NH4YbP2O7 (P21/c): theory against experiment

Volume
- calculated, r2SCAN: 11.45 Å³/atom
- experiment: 11.53 Å³/atom (120 K, diffraction)